At the DFT-r2SCAN level, Ga4AlP5 in R3m (+2.25% shear strain between [11-20] and [1-100]) shows a harmonic mean of the directional hole effective masses of 0.266 m₀, a strain energy per atom of 1.987 meV atom⁻¹ and a shear component of the stress tensor of 1.395 GPa.
At the PBE+U level, cubic TaK$_{2}$SbO$_{6}$ in Fm$\bar{3}$m shows a cell volume per atom of 13.2 Å3/atom.
At the DFT-PBEsol level, monoclinic Al$_{2}$In$_{4}$N$_{4}$AsP in Cm (+3% uniaxial strain along [010], other dimensions held) shows a computed energy gap of 0.00 eV.
At the DFT-PBE level, WC-type NbN in P$\bar{6}$m2 (-3.6% biaxial strain in the (10-10) plane) (remark: without LO-TO splitting) shows a highest Γ-point phonon frequency of 599 cm-1.
According to PET-MAD-S 1.6 (machine-learned potential), rhombohedral NbZrC$_{2}$ in R$\bar{3}$m (-0.75% uniaxial strain along [0001]) has a cell volume per atom of 12.0 Å3/atom.
At the WC level, trigonal In$_{2}$Cu$_{3}$Li in P$\bar{3}$m1 shows a N(E) within ~0.4 eV of E$_{F}$ of 0.376 states/eV per atom.
According to PBE+D3(BJ), InS in C2/m has a shortest In–X distance (X any atom) of 2.549 Å.
According to rev-vdW-DF2, hexagonal ReMoSe$_{4}$ in P$\bar{6}$m2 has a magnetic moment of 0.08 μ_B/atom.
According to DFT-PBE, spinel Sn3N4 in Fd-3m has a B$_{0}$ of 140 GPa. In experiments on it, the bulk modulus is 158 GPa (powder, high-pressure X-ray diffraction in argon).
According to HSE06@PBE, trigonal GeSi$_{5}$C$_{6}$ in P3m1 (+3% uniaxial strain along [11-20]) has a computed energy gap of 2.23 eV.
According to PET-OMat-S (machine-learned potential), trigonal Ca$_{3}$SiSe in P3m1 has a cell volume per atom of 29.0 Å3/atom.
According to DFT-PBEsol, cubic Co$_{4}$WAl in F$\bar{4}$3m has a N(E) within ~0.2 eV of E$_{F}$ of 1.325 states/eV per atom, a spin polarisation in the vicinity of the Fermi level of -10.63 % and a largest single-site spin moment (m$_{max}$) of 0.302 μ_B.
At the DFT-r2SCAN level, Ca3Au8 in Im-3m shows a formation enthalpy of -0.54 eV/atom.
According to DFT-PBE, Li3AuCl4 in I4/mmm has a formation enthalpy of -1.32 eV/atom.
According to DFT-PBE, orthorhombic NbBiO$_{4}$ in Cmmm has a computed E$_{g}$ (direct) of 1.469 eV. In the lab, NbBiO4 (P-1) shows a band gap of 3.36 eV (powder, diffuse reflectance).
At the DFT (LDA) level, orthorhombic W$_{3}$NbSe$_{8}$ in Imm2 (remark: doubtful) shows a N(E) within ~0.4 eV of E$_{F}$ of 0.269 states/eV per atom.
At the B3LYP level, tetragonal ordered SrHf$_{0.5}$Zr$_{0.5}$O$_{3}$ in P4/m (on the lattice of Sr2HfTiO6) shows a computed energy gap of 5.53 eV.
At the DFT-PBEsol level, cubic PbZrBa$_{2}$O$_{6}$ in Fm$\bar{3}$m shows a cell parameter a of 8.442 Å, a crystallographic density D$_{x}$ of 7.387 g/cm³ and a mean nearest-neighbor separation of 2.260 Å.
According to DFT-PBEsol, tetragonal SrS$_{2}$ in I4/mcm has a cell volume per atom of 23.1 Å3/atom.
According to DFT-PBEsol, a 2D form of MoS$_{2}$ (+0.75% uniaxial strain along a shortest lattice vector) has a VBM depth below vacuum of 5.99 eV.
According to DFT-PBEsol, rhombohedral InLiTe$_{2}$ in R$\bar{3}$m has a cell volume per atom of 26.3 Å3/atom.
According to PBE+D3(BJ), Zr3Se2S4 in P-1 (remark: doubtful) has a conduction-band effective mass of 0.50 m₀.
At the DFT-r2SCAN level, hexagonal AlTi$_{6}$SiC$_{4}$ in P$\bar{6}$m2 (+3% biaxial strain in the (0001) plane) shows a cell parameter a of 3.161 Å, a c-axis length of 17.87 Å, a crystallographic density D$_{x}$ of 4.193 g/cm³, a mean nearest-neighbor separation of 2.245 Å, a shortest Si nearest-neighbour distance of 2.712 Å and a longest Si bond length in the first coordination shell of 2.712 Å. As measured, unstrained Ti3Si0.5Al0.5C2 (alloy, P63/mmc) has a density of 4.35 g/cm³ (polycrystal, 298 K).
According to PET-OMAD-S (machine-learned potential), Tl2In2IClBr2 in P4mm (-3.6% uniaxial strain along [110]) has a cell volume per atom of 30.0 Å3/atom.